- CaAl2Se4 in I422: r²SCAN mean atomic volume 25 A^3/atom
- alpha-GeTe, external pressure of 1.5 GPa: HSE06 mean atomic volume 26 A^3/atom [experiment: GeTe (Fm-3m) at ambient pressure: volume 27.27 Å³/atom (diffraction)]
- ScNi4Cd in F-43m: r²SCAN enthalpy of formation -0.3 eV atom⁻¹
- In3TaS4 in I-43m: HSE06 enthalpy of formation -0.6 eV atom⁻¹
- TiCo3Ga4 in P4/mmm, at the lattice parameters of MnCo3Ga4: PBEsol DOS within ~0.2 eV of E_F 0.496 states/eV per atom
- AlPO4 in Cmcm: SOGGA11 mean atomic volume 10 A^3/atom [experiment: AlPO4 (P3121): volume 12.86 Å³/atom (diffraction)]
- wurtzite-kesterite Cu2ZnSiS4, +2% axial strain in the [100] direction: PET-OMat-S (machine-learned potential) total energy per atom referenced to zero strain 2.945 meV atom⁻¹, longitudinal stress in uniaxial tension (+) or compression (−) 2.611 GPa
- Tl2ZrCl4I2 in C2/m: PBEsol mean atomic volume 32 A^3/atom
- In2Al3N5 in R3m, under biaxial strain of +2% in the (0001) plane: r²SCAN mean atomic volume 13 A^3/atom
- GdHBr2 in P6_3/mmc: r2SCAN+D3(BJ) elastic stiffness c33 29.74 GPa, elastic stiffness c44 7.07 GPa, largest on-site spin moment 6.852 μB, ν_VRH 0.239
- CrFe2ScN in P4/mmm: PBEsol a-axis length 3.790 angstrom, cell length c 3.836 angstrom, density 6.712 g/cm^3, average nearest-neighbour interatomic distance 2.056 angstrom
- CsInS2 in R-3m: r2SCAN+rVV10 direction-averaged hole mass m_h (harmonic mean) 0.722 mₑ
- AgCu in Amm2: PBEsol enthalpy of formation 0.4 eV atom⁻¹
- ScGa2AlO6 in C2/m: PBEsol direction-averaged hole mass m_h (harmonic mean) 1.079 mₑ
- Au2SnIn in Fm-3m: LDA DOS within ~0.2 eV of E_F 0.429 states/eV per atom, mean magnitude of the group velocity on the Fermi surface 12.40 10⁵ m/s
- In3Ga3As2Sb4 in Pmm2: HSE06 (remark: doubtful: the gap is so narrow that the bands may be inverted) direction-averaged hole mass m_h (harmonic mean) 0.044 mₑ
- KSe in Immm: GW (G₀W₀@PBEsol) calculated direct gap E_g,dir 3.293 eV
- RuAl in P4/mmm: r²SCAN DOS within ~0.2 eV of E_F 0.760 states/eV per atom, mean magnitude of the group velocity on the Fermi surface 5.763 10⁵ m/s, polarization-averaged intraband plasma energy 8.020 eV, in-plane Drude plasma frequency 7.998 eV, ω_p ∥ c 8.063 eV, product of resistivity and electron mean free path, averaged over directions 5.569 10⁻¹⁶ Ω m²
- Ag2CdSiSSe3 in Cm, under biaxial strain of +1% in the (001) plane: PBEsol total energy per atom referenced to zero strain 0.760 meV atom⁻¹, average in-plane stress (σ_xx + σ_yy)/2 (tensile > 0) 0.504 GPa
- BeHgS2 in R3m: HSE06 calculated VBM–CBM gap 1.9 eV
- Sr2ScO3H in I4mm, on the lattice of Sr2AlO3H: LDA average high-frequency dielectric constant 4.337, orientationally averaged refractive index in the long-wavelength limit 2.083, Δn (n_e − n_o) -0.040
- Ru5Cu in P-6m2: MACE-MPA-0 (machine-learned potential) lowest zone-center optical phonon frequency (negative if imaginary) 74.47 cm⁻¹
- L12 MnPt3, under biaxial strain of +2% in the (111) plane: SCAN mean atomic volume 15 A^3/atom [experiment: unstrained MnPt3 (Pm-3m): volume 14.80 Å³/atom (diffraction)]
- Ti2Ru3IrAl2 in I-4m2: r²SCAN DOS within ~0.2 eV of E_F 0.492 states/eV per atom